crystal; space group; functional; result; experimental value
strontium platinum hydride (SrPtH₄); C2/c; r²SCAN+rVV10; "orientation-averaged dn/dp 21.39 10⁻³ per GPa; stress-optical constant C_max 19.06 per TPa; maximum acousto-optic figure of merit M2 for longitudinal waves 53.50 10⁻¹⁵ s³/kg; maximum n⁷p²/(ρv) for Brillouin scattering 634 10⁻⁹ m² s/kg"; -
indium aluminum phosphide (In₂AlP₃); P3m1; r²SCANh; "calculated minimum direct band gap 2.20 eV; calculated band gap including spin-orbit coupling 2.17 eV; mass density 4.07 g/cm^3; energy relative to competing phases 28 meV/atom"; -
Rb3KLi2Y2(O2)F10; C2/c; r²SCAN+rVV10; volume per atom 15.9 Å³ per atom; -
Na₄SrFe₃(PO₄)₄; Pm; r²SCAN+U; volume per atom 11.8 Å³ per atom; -
Ti₂AlC MAX phase; -; r2SCAN; "elastic shear modulus 123 GPa; Young's modulus of elasticity 289 GPa"; shear modulus 116 GPa (ceramic), Young's modulus 277 GPa (polycrystal, ultrasonic speeds of sound)
Zn₃In₂VO₈F; Cmc2₁; HSE06; net magnetic moment μ 0.00 μB per atom; -
magnesium gallium titanium nitride (MgGaTiN₃); Cc; r2SCAN; static k value 11.8; -
Be₂GeS₄; I4̄; r2SCAN; formation enthalpy -0.82 eV atom⁻¹; -